Calculated properties

We ran HSE06 hybrid DFT on CuHg2GaS4 in I-42m and found that its me* is 0.12 m₀.

Measurements on PdSi (B31, Pnma) find a band gap of 0 eV (a metal, no gap). When PdSi in Pm-3m, No. 221 is calculated with GW (G0W0@PBE), the theoretical E_gap is 0.00 eV.

We ran r2SCAN+D3(BJ) on InHS in P-1 and found that its theoretical E_gap is 2.04 eV.

Experiment gives GeO2 (P42/mnm) a volume of 9.23 Å³/atom (diffraction). We ran DFT (PBEsol) on rutile GeO2 and found that its V/N is 9.4 A^3/atom.

We ran PET-MAD-S 1.6+D3(BJ) (machine-learned potential) on ordered Ga0.5Al0.5P in Pmc21, No. 26 and found that its V/N is 20.1 A^3/atom.

When InGa2N3 (alloy, P63mc) is measured, the electron mobility is 65 cm²/(V s) (film, doped, 300 nm, 1.7e+19 carriers per cm³, along c, 295 K, Hall mobility, mid-infrared optical Hall effect). When InGa2N3 in P3m1, No. 156 ((0001) in-plane biaxial strain of +2.4%) is calculated with PBEsol on HSE06 bands+SOC, the 300 K electron mobility averaged over x, y and z is 2502 cm²/(V s), the average in-plane electron mobility at 300 K (strain plane) is 2494 cm²/(V s), the electron mobility perpendicular to the strained plane at 300 K is 2517 cm²/(V s), the 300 K hole mobility μp, avg. over crystal directions is 54.01 cm²/(V s), the average μh in the strain plane at 300 K is 71.93 cm²/(V s) and the p-type carrier mobility at 300 K, perpendicular to the plane of applied strain is 18.17 cm²/(V s).

We ran DFT (PBEsol) on TiPdNiSi in F-43m, No. 216 and found that its minimum optical phonon frequency ω_min at the Γ point (imaginary modes negative) is 68.41 cm^-1.

When HfCuSi2 in P4/nmm, No. 129 ((001) in-plane biaxial strain of -2.4%) is calculated with DFT (PBEsol), the V/N is 14.4 A^3/atom.